Calculations on AlBAs2 (P-4m2) (external pressure of 4 GPa) with DFT (PBE) yield a computed bandgap of 0.63 eV.
With AM05, we obtain for wurtzite AlN (P63mc) (at 20 GPa) a computed bandgap of 4.85 eV. Experiment gives AlN (2H, P63mc) at ambient pressure a band gap of 6.2 eV (300 K).
Calculations on B2AsSb (P-4m2) ((100) in-plane biaxial strain of +3%, no out-of-plane cell relaxation) with HSE06@PBE yield a computed bandgap of 1.23 eV.
With PBE0, we obtain for gallium aluminum arsenide (Ga2AlAs3) (I-4m2) a computed bandgap of 2.27 eV.
Calculations on cubic CaF2 with PBE+D3(BJ) yield a computed bandgap of 7.23 eV. As measured, CaF2 (Fm-3m) has a band gap of 11.8 eV.
With GW (G0W0@PBEsol), we obtain for 3C-SiC (F-43m) (+3% biaxial strain in the (110) plane, other dimensions held) a computed bandgap of 2.03 eV. Experiment gives unstrained SiC (3C, F-43m) a band gap of 2.3 eV (indirect).
With DFT (PBEsol), we obtain for cubic Laves phase Ni2La a computed bandgap of 0.00 eV. In the lab, Ni2La (phase not stated) shows a band gap of 0 eV (a metal, no gap).
Calculations on lithium calcium lead oxide (Li2CaPbO4) (I-42m) (with the lattice vectors of Li2CaGeO4) with HSE06@PBE yield a computed bandgap of 3.22 eV.